Calculated properties

## Mo3Sn2S3Se7 (P3m1)
rev-vdW-DF2 results
calculated band gap: 0.00 eV

## C4Hf3O2S2Ti5 (Pm)
DFT-PBEsol results
density: 7.965 g/cm³
mean distance to the nearest neighbour: 2.214 Å
lattice constant a: 5.504 Å
lattice constant b: 3.188 Å
lattice constant c: 11.08 Å
β of the conventional cell: 99.72 °

## Co3Nb2Si Laves phase
DFT-PBEsol results
bulk modulus: 252 GPa

## CdO (Pm-3m), at 3 GPa
vdW-DF-cx results
volume: 11.8 Å³ per atom
measured: CdO (Fm-3m) at ambient pressure: volume 12.94 Å³/atom (diffraction)

## As2CaCu4 (R-3m), +3.6% shear strain between [11-20] and [1-100]
DFT (LDA) results
density of states within about 0.2 eV of the Fermi level: 0.201 states/eV per atom

## Hg3SeTe2 (I-4m2), at 4 GPa
DFT-PBEsol results
calculated band gap: 0.00 eV

## Al4Ni3Ru2W (P4mm)
DFT-r2SCAN results
reflectance at 589 nm: 47.65 %
refractive index at 589 nm: 2.996
extinction coefficient at 589 nm: 2.631
refractive index at 193 nm: 1.787
extinction coefficient at 193 nm: 2.171

## MoPt5 (P-62m)
DFT-HSE06 results
density of states within about 0.2 eV of the Fermi level: 0.838 states/eV per atom

## CS2 (Cmce), at 3 GPa
r2SCAN+D3(BJ) results
lattice constant a: 5.695 Å
lattice constant b: 5.086 Å
lattice constant c: 8.566 Å
density: 2.038 g/cm³
mean distance to the nearest neighbour: 1.549 Å
measured: CS2 (phase not stated) at ambient pressure: density 1.5539 g/cm³ (157.5 K)

## hexagonal BaF2, at 4 GPa
WC results
onset of strong absorption (10 per μm): 7.023 eV
reflectance at 589 nm: 7.134 %
refractive index at 589 nm: 1.729
extinction coefficient at 589 nm: 0.000
refractive index at 193 nm: 2.031
extinction coefficient at 193 nm: 0.001
measured: BaF2 (Fm-3m) at ambient pressure: refractive index 1.45

## AgCu2PS4 (I-42m)
DFT-PBEsol results
elastic constant C33: 99.25 GPa
elastic constant C44: 32.09 GPa
Poisson's ratio (Hill average): 0.359
longitudinal speed of sound in a polycrystal: 5.133 km/s
transverse speed of sound in a polycrystal: 2.407 km/s
elastic Debye temperature: 308.2 K

## Ir3Si (I4/mcm)
vdW-DF-C09 results
calculated band gap: 0.00 eV

## AgBr4 (C2/m)
SCAN+rVV10 results
remark: doubtful
density of states within about 0.2 eV of the Fermi level: 0.478 states/eV per atom

## Pb3Pt2 (P-3m1)
HSE12s results
density of states within about 0.2 eV of the Fermi level: 0.417 states/eV per atom

## AgNb6Ni (Pm-3)
SevenNet-l3i5 (machine-learned potential) results
formation energy: 0.08 eV per atom

## Fe4RhPd2Ni (P4/mmm)
DFT-r2SCAN results
net magnetic moment: 1.78 μB per atom

## AgAuO2Pb (C2/c)
MACE-MPA-0 (machine-learned potential) results
shear modulus (Hill average): 12.98 GPa
Young's modulus (Hill average): 35.18 GPa
Poisson's ratio (Hill average): 0.355
longitudinal speed of sound in a polycrystal: 2.438 km/s
transverse speed of sound in a polycrystal: 1.155 km/s
elastic Debye temperature: 146.1 K

## HfSe2Te2Ti (P3m1), at 1.5 GPa
r2SCAN+rVV10 results
density of states within about 0.2 eV of the Fermi level: 0.265 states/eV per atom

## As2BrClSr4 (P-1), at 3 GPa
DFT-r2SCAN results
volume: 29.5 Å³ per atom

## Ba5Cd8La2Sr (I4/mmm)
r2SCAN+SOC results
density of states within about 0.4 eV of the Fermi level: 0.827 states/eV per atom

## AgCu2Fe (I-4m2)
MACE-MPA-0 (machine-learned potential) results
bulk modulus: 131 GPa

## GePtSiTi (P4mm)
DFT-r2SCAN results
elastic constant C13: 118.5 GPa
elastic constant C33: 303.6 GPa
elastic constant C44: 68.88 GPa
Poisson's ratio (Hill average): 0.333

## In2PSb (P3m1)
PET-MAD-S 1.6 (machine-learned potential) results
shear modulus (Hill average): 23.71 GPa
Young's modulus (Hill average): 61.70 GPa
elastic constant C11: 83.27 GPa
elastic constant C12: 36.35 GPa
elastic constant C13: 30.68 GPa
elastic constant C33: 104.6 GPa

## Bi2O6W (Aea2), +1% biaxial strain in the (100) plane
DD-RSH-CAM results
calculated smallest direct gap: 4.332 eV